Simulation summary

- PbSrHf2O6 (P4/mmm), at 12 GPa: DFT (LDA) a 4.000 angstrom, lattice parameter c 8.005 angstrom, theoretical density 9.695 g cm⁻³, mean distance to the closest neighbouring atom 2.161 angstrom, mean bond length between the Pb site and its 12 nearest neighbours 2.855 angstrom
- orthorhombic ordered WSe$_{0.5}$Te$_{1.5}$ (Imm2, orthorhombic), ordering with Imm2 symmetry, 36% of pairs unlike: rev-vdW-DF2 a 3.475 angstrom, lattice constant b 28.01 angstrom, lattice parameter c 6.007 angstrom, theoretical density 9.423 g cm⁻³, mean distance to the closest neighbouring atom 2.674 angstrom
- tetragonal Y$_{2}$Ba$_{3}$S$_{6}$ (I4/mmm, tetragonal): DFT-PBEsol a 5.116 angstrom, lattice parameter c 24.80 angstrom, theoretical density 4.002 g cm⁻³, mean distance to the closest neighbouring atom 2.708 angstrom
- trigonal TaZr$_{5}$C$_{4}$ (P3m1, trigonal), at 3 GPa: DFT (r2SCAN) a 3.279 angstrom, lattice parameter c 16.24 angstrom, theoretical density 7.523 g cm⁻³, mean distance to the closest neighbouring atom 2.241 angstrom, minimum first-shell distance around Zr 2.229 angstrom, longest Zr–neighbour distance in the first coordination sphere 2.395 angstrom
- Ge2ZrTiO6 (Pmm2): DFT-PBEsol a 3.855 angstrom, lattice constant b 7.644 angstrom, lattice parameter c 4.439 angstrom, theoretical density 4.828 g cm⁻³, mean distance to the closest neighbouring atom 1.944 angstrom
- orthorhombic TiMnAgO$_{4}$ (Pnma, orthorhombic): PBE+U a 9.657 angstrom, lattice constant b 6.666 angstrom, lattice parameter c 5.416 angstrom
- V$_{5}$B$_{2}$Si T2 phase, -1% uniaxial deformation along [001]: DFT (r2SCAN) a 5.769 angstrom, lattice parameter c 10.60 angstrom, theoretical density 5.731 g cm⁻³, mean distance to the closest neighbouring atom 2.176 angstrom, minimum first-shell distance around V 2.220 angstrom, longest V–neighbour distance in the first coordination sphere 2.650 angstrom [experiment: unstrained V5B2Si (T2, I4/mcm): a = 5.81, c = 10.79 Å (X-ray powder diffraction)]
- beta-InSe (P6$_{3}$/mmc, hexagonal): PBE+D3(BJ) a 4.020 angstrom, lattice parameter c 16.71 angstrom, theoretical density 5.503 g cm⁻³, mean distance to the closest neighbouring atom 2.655 angstrom, minimum first-shell distance around Se 2.655 angstrom, longest Se–neighbour distance in the first coordination sphere 2.655 angstrom [experiment: a = 4, c = 16.62 Å (powder, X-ray diffraction), density 5.55 g/cm³ (hexagonal)]
- monoclinic ordered GeS$_{0.5}$Te$_{0.5}$ (Cm, monoclinic): DFT (r2SCAN) a 7.705 angstrom, lattice constant b 4.002 angstrom, lattice parameter c 13.31 angstrom, theoretical density 5.108 g cm⁻³, mean distance to the closest neighbouring atom 2.585 angstrom, ∠(a, c) of the conventional cell 105.0 deg
- monoclinic ordered Sc$_{0.5}$Al$_{0.5}$N (Cm, monoclinic), -1.5% (010) biaxial strain: DFT (r2SCAN) a 17.27 angstrom, lattice constant b 3.362 angstrom, lattice parameter c 4.983 angstrom, theoretical density 3.442 g cm⁻³, mean distance to the closest neighbouring atom 1.925 angstrom, minimum first-shell distance around Al 1.842 angstrom
- FePt2Ni9 (Cmmm), +3% biaxial strain in the (001) plane: DFT-PBE a 5.284 angstrom, lattice constant b 15.84 angstrom, lattice parameter c 3.470 angstrom, theoretical density 11.14 g cm⁻³, mean distance to the closest neighbouring atom 2.523 angstrom, minimum first-shell distance around Fe 2.487 angstrom
- BN, atomically thin sheet: DFT-PBEsol a 2.504 angstrom, mean distance to the closest neighbouring atom 1.445 angstrom, vertical distance between the top and bottom atoms 0.000 angstrom, minimum first-shell distance around B 1.445 angstrom, longest B–neighbour distance in the first coordination sphere 1.445 angstrom